ordered CdSe₀.₅S₀.₅ (Cm) / PET-OMAD-S (machine-learned potential) / cell volume per atom 26.4 Å^3/atom
ordered Ge₀.₂₅Si₀.₇₅ (P2₁/m) / SevenNet-0 (machine-learned potential) / cell volume per atom 21.3 Å^3/atom
nickel monoaluminide (R3̄m) / PBE / cell volume per atom 12.1 Å^3/atom [observed: NiAl (Pm-3m): volume = 11.96 Å³/atom (diffraction)]
ordered Ba₀.₅Ca₀.₅TiO₃ (P4/mmm) / BLYP / cell volume per atom 12.7 Å^3/atom
Al₄As₃N (Pm3̄m) / r2SCAN / cell volume per atom 15.9 Å^3/atom
chalcopyrite CaGeN₂ / SevenNet-l3i5 (machine-learned potential) / cell volume per atom 13.5 Å^3/atom
Sn3GeTe4 (Pm-3m) / PBEsol / cell volume per atom 29.8 Å^3/atom
ordered TaAs₁.₅P₀.₅ (Cm) / MACE-MPA-0+D3(BJ) (machine-learned potential) / cell volume per atom 17.2 Å^3/atom
M'-yttrium tantalate / PBE / cell volume per atom 12.5 Å^3/atom [observed: volume = 12.25 Å³/atom (diffraction)]
rock-salt indium nitride / SevenNet-0 (machine-learned potential) / cell volume per atom 13.1 Å^3/atom [observed: InN (P63mc): volume = 15.39 Å³/atom (diffraction)]
Cu₃TaSe₃S (R3m) / PET-OMat-S (machine-learned potential) / cell volume per atom 22.7 Å^3/atom
TiSSe (P6₃mc) / PBE+D3(BJ) / cell volume per atom 19.7 Å^3/atom
MoTi₃S₈ (Cmmm) / r2SCAN / cell volume per atom 19.4 Å^3/atom
TiTaGe₂Si₂ (C2) / r2SCAN / cell volume per atom 15.1 Å^3/atom
ordered GeS₀.₅Te₀.₅ (Cm) / CHGNet 0.3.0 (machine-learned potential) (remark: doubtful: it relaxed to a cell whose proportions differ from the given one's by over 8%) / cell volume per atom 25.3 Å^3/atom
W5Mo (Cmmm) / PET-MAD-S 1.6 (machine-learned potential) / cell volume per atom 15.9 Å^3/atom
MgSnGeO5 (Amm2) / r2SCAN / cell volume per atom 11.8 Å^3/atom
GST124 (R3m) / rev-vdW-DF2 / cell volume per atom 31.2 Å^3/atom
NbPSe (Immm) / r2SCAN / cell volume per atom 17.6 Å^3/atom [observed: volume = 17.15 Å³/atom (diffraction)]
Mg₂CdZn₃O₆ (Cm) / PBEsol / cell volume per atom 12.4 Å^3/atom
Sn₃PbSSe₂Te (Pmmm) / PBEsol / cell volume per atom 27.2 Å^3/atom
Sc₄C₃N (Pm3̄m) / PBE / cell volume per atom 12.5 Å^3/atom
cobalt metastannate (R3c) / PET-OMat-S (machine-learned potential) (remark: not the ground state) / cell volume per atom 11.7 Å^3/atom
Hf₃Nb₅C₈ (Amm2) / PET-MAD-S 1.6 (machine-learned potential) / cell volume per atom 11.6 Å^3/atom